Simulation summary

At the optB86b-vdW level, SnTe2O6 in Pa-3 shows a CBM effective mass of 0.49 m_0. In the lab, unstrained BP (cubic, F-43m) shows a static permittivity of 11 (298 K). According to PBEsol, zinc blende boron phosphide in #216 (-3% uniaxial strain along [111]) has an εs of 9.5. At the PBEsol level, ZnHgS2 in P-4m2 (-0.75% uniaxial strain along [100]) (remark: without LO-TO splitting) shows a maximum zone-center phonon frequency (no LO-TO splitting) of 301 cm^-1. At the PBEsol level, TaNbO5 in P2/m (-0.5% biaxial strain in the (100) plane) shows an atomic volume of 17.1 Å3/atom. At the PBEsol level, Pt4ZrY in #216 (at 15 GPa) shows a unit cell dimension a of 7.358 Å, a crystallographic density Dx of 16.01 g/cm³ and an average nearest-neighbour interatomic distance of 2.750 Å. According to LDA, AlGa2N3 in #71 (-1% uniaxial strain along [100]) has an atomic volume of 8.8 Å3/atom. At the LDA level, Al5As4Sb in #119 shows a calculated VBM–CBM gap of 1.07 eV. At the PBE level, zinc blende SiGe in #216 shows a G_Hill of 53.22 GPa, a Young's modulus (Voigt–Reuss–Hill average) of 127.0 GPa, a stiffness matrix element C11 of 123.0 GPa, a stiffness matrix element C12 of 41.99 GPa and a stiffness matrix element C44 of 63.89 GPa. As measured, V3Si (Pm-3n) has a volume of 13.24 Å³/atom (diffraction). At the r²SCAN level, A15 trivanadium silicide in #223 shows an atomic volume of 12.8 Å3/atom. At the PBE level, W3Ge2Si4 in #42 (+0.8% biaxial strain in the (010) plane) (remark: doubtful) shows a density of states within about 0.2 eV of the Fermi energy of 0.136 states/eV per atom. In experiments on SiO2 (P42/mnm) at ambient pressure, the optical gap is 8.75 eV (single crystal, 290 K, optical absorption threshold). At the GW (G₀W₀@PBE) level, SiO2 in P3121 (at 5 GPa) shows a calculated Eg (direct) of 9.119 eV. According to PBE, Hf3SrBa2O9 in #65 has an atomic volume of 14.6 Å3/atom. At the LDA level, SnCaCl4 in #129 shows a calculated VBM–CBM gap of 2.68 eV. At the vdW-DF-C09 level, TaWSe2Te2 in #187 shows a density of states within about 0.2 eV of the Fermi energy of 0.544 states/eV per atom. At the PET-OMat-S (machine-learned potential) level, Al4PSb3 in #25 (+1% biaxial strain in the (001) plane) shows an atomic volume of 27.8 Å3/atom. At the PET-OMat-S (machine-learned potential) level, Al2TaSc in #31 shows an atomic volume of 18.8 Å3/atom. At the MACE-MPA-0 (machine-learned potential) level, Cd6S4TeSe in #146 shows a lowest zone-centre optic mode frequency (negative when imaginary) of 37.80 cm^-1. At the vdW-DF-cx+U level, V2GdLaO6 in #123 (remark: not the ground state) shows a maximum local spin moment of 6.907 μ_B. At the MACE-MPA-0 (machine-learned potential) level, Cu2TeSe in #187 (-3% biaxial strain in the (0001) plane, other dimensions held) (remark: doubtful: it relaxed to a cell whose proportions differ from the given one's by over 8%; without LO-TO splitting) shows a maximum zone-center phonon frequency (no LO-TO splitting) of 155 cm^-1. According to revPBE, an ultrathin sheet of Sn2ZrHfSe8 (-1.5% biaxial strain in its plane) has an electron work function of 5.45 eV. At the SevenNet-0 (machine-learned potential) level, Hf2SiN4 in #160 (remark: doubtful: it relaxed to a cell whose proportions differ from the given one's by over 8%) shows an enthalpy of formation of -1.32 eV atom⁻¹. According to PBE, CdB2HfO6 in #148 (remark: doubtful: it includes the strain energy of another functional's geometry) has an enthalpy of formation of -2.54 eV atom⁻¹. At the PBE level, GeSiN2O in Cm (-1% uniaxial strain along [100]) shows an E(ε) − E(0) of 0.860 meV per atom and a uniaxial tensile stress (negative in compression) of -1.860 GPa. At the PBE+D3 level, SnCd2GeO6 in #146 (at 4 GPa) shows a calculated Eg (direct) of 1.620 eV.